{"formula": "Sr3BaO4", "sg": "Cmmm, #65", "case": "substitutional Cl impurity at the O site, Wyckoff 4i, at 0 0.26 0 in direct coordinates", "xc": "r2SCAN with HSE06 band edges", "transition level ε(1+/0) measured from the VBM [eV]": 4.16, "donor ionization energy (1+/0) [eV]": 0.01}
{"formula": "spinel ZnY2Se4", "case": "Se on the Zn site", "xc": "r2SCAN+rVV10 with HSE06 band edges", "remark": "further charges may be stable", "transition level ε(2+/1+) measured from the VBM [eV]": 0.12, "transition level ε(2+/1+) measured down from the CBM [eV]": 0.94, "transition level ε(1+/0) measured from the VBM [eV]": 0.28, "donor ionization energy (1+/0) [eV]": 0.77}
{"formula": "AlY2", "sg": "Pnma, #62", "case": "migration of the Y interstitial, path: the easiest", "xc": "r2SCAN on a learned potential's paths", "migration barrier Em [eV]": 0.46}
{"formula": "SrGa4O7", "sg": "C2/c", "xc": "r²SCAN", "atomic volume [A^3/atom]": 14, "experimental value": "volume 14.11 Å³/atom (diffraction)"}
{"formula": "Nb2C", "sg": "Pbcn, #60", "case": "(111) surface plane, top layer Nb, then Nb, Nb and 2 C", "xc": "r²SCAN", "isotropic part of the surface stress tensor (positive for tension) [N/m]": 2.1}
{"formula": "spinel Sc2MgSe4", "case": "Se self-interstitial, under the most favorable growth conditions for the defect", "xc": "r2SCAN with HSE06 band edges", "E_form at the VBM (q = +2) [eV]": 0.97, "E_form at the VBM (q = +1) [eV]": 1.10, "E_form at the VBM (q = 0) [eV]": 1.32, "E_form at the VBM (q = -2) [eV]": 5.58}
{"formula": "SmNa3Br6", "sg": "R-3, #148", "case": "Sm on the Na site, 6c position, (x, y, z) = (0, 0, 0.31)", "xc": "r2SCAN+rVV10 with HSE06 band edges", "luminescence band width at 300 K for capture of a hole by the defect with charge +1 [eV]": 0.53}
{"formula": "ZrHfO4", "sg": "Pc, #7", "case": "Si-W pair (Si_Hf–W_Hf), alloy in an ordered configuration", "xc": "r²SCAN", "remark": "some electrons of Si_Hf–W_Hf(-3) may be the host's own", "transition level ε(1−/3−) measured from the VBM [eV]": 4.17}
{"formula": "InGaZnO4", "sg": "P2/m", "case": "Li on Zn's site next to interstitial F, an ordered alloy", "xc": "PBE0", "remark": "Li_Zn–F_i can rearrange into a lower defect", "transition level ε(1−/2−) measured from the VBM [eV]": 1.87}
{"formula": "Ba2EuTaO6", "sg": "R-3", "case": "(01-12) surface, ending in 2 O over EuTa and, on the other side, ending in O over 2 Ba", "xc": "r²SCAN", "mean surface energy γ [J m-2]": 1.02, "mean surface stress (fxx + fyy)/2 (tension positive) [N/m]": 1.2}
{"formula": "M'-TaYO4", "xc": "r2SCAN with HSE06 band edges", "remark": "only lower bounds", "p-type Fermi-level pinning energy relative to the valence band maximum [eV]": 1.12, "EC − EF at the n-type dopability limit [eV]": 0.39}
{"formula": "YSi0.75Co0.25", "sg": "Cmcm", "case": "random alloy", "xc": "r²SCAN", "average Si–Si nearest-neighbor distance [angstrom]": 2.46, "mean first-shell distance R for Si–Co pairs [angstrom]": 2.43, "average Co–Co nearest-neighbor distance [angstrom]": 2.25}